First-principles data

compound & space group & theory & volume [Å³ per atom] & experimental value \\
\hline
LiMn6Ga2Ge4 & P6/mmm & PBE & 14.5 & - \\
Ag3Sb & Cmcm & r2SCAN & 20.0 & Ag3Sb (Pmm2): volume = 18.93 Å³/atom (diffraction) \\
ThAu2Ge2 & I4/mmm & r2SCAN & 20.4 & - \\
cubic WB6 & Pm-3m & r2SCAN & 9.7 & - \\
cubic ordered Cs0.5K0.5Au & Fm-3m & r2SCAN & 35.1 & - \\
Cs2CaVF6 & Fm-3m & r2SCAN+U & 16.9 & - \\
monoclinic TaTiTe4 & P2/m & r2SCAN+rVV10 & 28.0 & - \\
BaNiSb2O6 & R3 & r2SCAN+U & 13.5 & - \\
trigonal ScCo2KSe4 & P-3m1 & r2SCAN+rVV10 & 23.5 & - \\
rhombohedral ordered Ge0.5Si1.5Te3 & R-3m & PBE & 54.8 & - \\
rhombohedral Zn11Pd6Ca2 & R-3m & r2SCAN & 15.9 & - \\
cubic Na3P & Fm-3m & r2SCAN+rVV10 & 20.5 & Na3P (P63/mmc): volume = 23.32 Å³/atom (165 K, diffraction) \\